Calculated properties

With r²SCAN, we obtain for Hf3PdNiAuAl3 (space group P3) an average DOS within approximately ±0.4 eV of the Fermi level of 0.486 states/eV per atom.

Calculations on As_Ga⁰ in InGaAl4As6 (space group P3m1, No. 156) (48-atom cell, μi = μi(pure element)) with r²SCAN yield a defect formation energy of 2.15 eV.

Calculations on eta-Ta2N3 with PET-OMAD-S (machine-learned potential) yield a mean atomic volume of 9.8 Å³/atom.

With OFR2, we obtain for Zn_Zr⁰ (site 2 of 3) in YZr5Zn6 (space group Immm, No. 71) (24-atom cell, μi = μi(pure element)) (remark: doubtful: it includes the strain energy of another functional's geometry) a defect formation energy of 1.01 eV.

With r²SCAN, we obtain for ordered PbSe0.375Te0.625 (space group P2/m, No. 10) a harmonic mean of the directional hole effective masses of 0.125 m₀ and a median photon energy of the optical transitions of 2.456 eV.

With r²SCAN, we obtain for the (001) ullmannite-type IrBiSe surface (t_film = 9.4 Å) a surface energy per unit area of 0.95 J m⁻².

Calculations on the (100) Ni3GeSe4 surface (space group I-42m, No. 121) (t_film = 13.4 Å) with vdW-DF-cx yield an electron work function of 4.81 eV.

With HSEsol, we obtain for the (110) surface of Ir2CoZn (space group P4mm) (5.7 Å film) a magnetization M of 0.54 μ_B/atom.

Calculations on chalcopyrite BeGeAs2 with GGA-PBEsol yield a calculated bandgap energy of 0.55 eV.

With SevenNet-0 (machine-learned potential), we obtain for ordered AlP0.8Sb0.2 (space group I-4, No. 82) a C44 of 43.31 GPa, a ν (Hill average) of 0.318, a Vickers hardness predicted by an empirical model of 5.267 GPa, an isotropic aggregate VP of 6.764 km s⁻¹, a polycrystalline shear wave velocity of 3.494 km s⁻¹ and an elastic Debye temperature θD of 414.9 K.

Calculations on P substituting for Se in Ba3In2O5Se (space group P4/mmm) (1 in 4) with GGA-PBEsol yield a calculated highest occupied to lowest unoccupied eigenvalue gap of 0.000 eV.

With vdW-DF-cx, we obtain for the (311) surface of L12 CrPt3 (space group Pm-3m) (5.8 Å film) a magnetization M of 0.73 μ_B/atom.

Calculations on the (001) ordered Sn0.5Ge0.5O2 surface (space group C2/m, No. 12) (t_film = 14.8 Å) with r2SCAN+D3(BJ) yield a valence band maximum below the vacuum level of 8.63 eV.

With HSE, we obtain for BaIn2O4 (space group I4_1/amd, No. 141) a calculated widest gap in the density of states around EF of 3.067 eV and a calculated highest occupied to lowest unoccupied eigenvalue gap of 3.067 eV. As measured, BaIn2O4 (monoclinic, P21/c) has a band gap of 2.8 eV (powder, diffuse reflectance).

With r²SCAN, we obtain for a sheet of ScOBr a valence band maximum below the vacuum level of 7.64 eV.

With GGA-PBEsol, we obtain for Fe6NiPtB8 (space group C2, No. 5) an average DOS within approximately ±0.4 eV of the Fermi level of 0.616 states/eV per atom, a spin polarization near the Fermi level of -53.25 %, a max. atomic spin moment ms of 1.291 Bohr magnetons and an enthalpy of mixing ΔH_mix from the Imm2 end members Fe3NiB4 and Fe3PtB4 of 4.011 meV per atom.

With r²SCAN, we obtain for a neutral H interstitial in Zr7C2N5 (space group C2/m) (42-atom cell, from the pure elements) a defect formation energy of 1.20 eV.

Calculations on the (010) Cs2PbZn2S4 surface (space group C2/m, No. 12) (t_film = 6.1 Å) with HSE yield a surface energy per unit area of 0.37 J m⁻².

Calculations on NbMn2 Laves phase with SevenNet-l3i5 (machine-learned potential) yield a mean atomic volume of 13.3 Å³/atom.

Calculations on Fe2Pt5Ni3 (space group P4/mmm) with HSE yield a magnetization M of 1.19 μ_B/atom.

Calculations on Pt9NiSi5 (space group I-4m2, No. 119) with r²SCAN yield an average DOS within approximately ±0.4 eV of the Fermi level of 0.304 states/eV per atom.

Calculations on Sr3RuO5 (space group Immm, No. 71) with r²SCAN yield an average DOS within approximately ±0.4 eV of the Fermi level of 0.303 states/eV per atom, a spin polarization near the Fermi level of -35.43 % and a max. atomic spin moment ms of 0.753 Bohr magnetons.

Calculations on the (010) surface of MnAl2 (space group Fddd) (5.9 Å film) with DFT-LDA (remark: doubtful: it includes the strain energy of another functional's geometry) yield a surface energy per unit area of 2.47 J m⁻².

Calculations on the (110) surface of La5Ag4Cu (space group P4/mmm) (5.2 Å film) with PET-MAD-S 1.6 (machine-learned potential) yield a surface energy per unit area of 0.78 J m⁻².

Calculations on Br_S in YTlSSe (space group P6_3mc, No. 186) (1 of 8 replaced) with r²SCAN yield a calculated widest gap in the density of states around EF of 1.202 eV and a calculated highest occupied to lowest unoccupied eigenvalue gap of 0.134 eV.

Calculations on Ni substituting for Fe in YFe2SiP (space group I4mm) (1 in 10) with HSE yield an average DOS within approximately ±0.4 eV of the Fermi level of 0.312 states/eV per atom.

With r²SCAN, we obtain for Mg_Ga⁰ in Mg2Co3Ga (space group R-3m, No. 166) (simulation box of 24 atoms) a mean radial displacement of the defect's first coordination shell (positive outward) of 0.046 Å and a displacement d_max of the most displaced host atom of 0.060 Å.

With PBEsol+D3(BJ), we obtain for Se_Ga in spinel ZnGa2O4 (space group Fd-3m, No. 227) (1 of 8 replaced) (remark: doubtful: it includes the strain energy of another functional's geometry) a ΔE_sub of 6.29 eV.

With GGA-PBEsol, we obtain for the (11-20) Y2SbTe surface (space group R-3m, No. 166) (t_film = 4.3 Å) a surface energy per unit area of 0.90 J m⁻².

With r²SCAN, we obtain for the (101) V3Cr2Ru surface (space group P4/mmm, No. 123) (t_film = 5.5 Å) a surface energy per unit area of 3.47 J m⁻².

With rMS-RPBEl, we obtain for Sc4Ir2CuAgAl8 (space group Cm, No. 8) (remark: doubtful: it includes the strain energy of another functional's geometry) a ΔEf of -0.66 eV per atom.

Calculations on Sc2SSe2 (space group Immm) with PET-OMat-S (machine-learned potential) yield a ΔEf of -1.74 eV per atom.